Computed values

With r2SCAN, we obtain for Sr₃B₂S₆ [C2/c, monoclinic] an atomic volume of 23.4 Å³/atom. As measured, it has a volume of 23.05 Å³/atom (diffraction).

With r2SCAN, we obtain for ordered In₀.₂₅Ga₁.₇₅O₃ [P-1, triclinic] an atomic volume of 10.9 Å³/atom.

With r²SCAN+rVV10, we obtain for a random solid solution of InPAs (11.1% As) [F-43m, cubic] an atomic volume of 25.8 Å³/atom.

Calculations on NbFeAs [Pnma, orthorhombic] with r2SCAN yield an atomic volume of 14.7 Å³/atom.

Calculations on a random solid solution of LaCu₀.₁₂₅Ga₀.₈₇₅O₃ [R-3c, rhombohedral] with r2SCAN yield an atomic volume of 11.8 Å³/atom.

With r²SCAN+rVV10, we obtain for a random alloy of Hg0.633Ru0.367S [F-43m] (remark: The cell didn't keep the structure that is given, since its atoms moved up to 1.6 Å from their sites, so its values are those of a distorted form) an atomic volume of 21.7 Å³/atom.

With r²SCAN+rVV10, we obtain for RbPaI₆ [C2/m, monoclinic] an atomic volume of 47.0 Å³/atom.

Calculations on C₁₃H₁₄Cl₂N₂Pb [P2₁/m, monoclinic] with r²SCAN+rVV10 yield an atomic volume of 10.8 Å³/atom.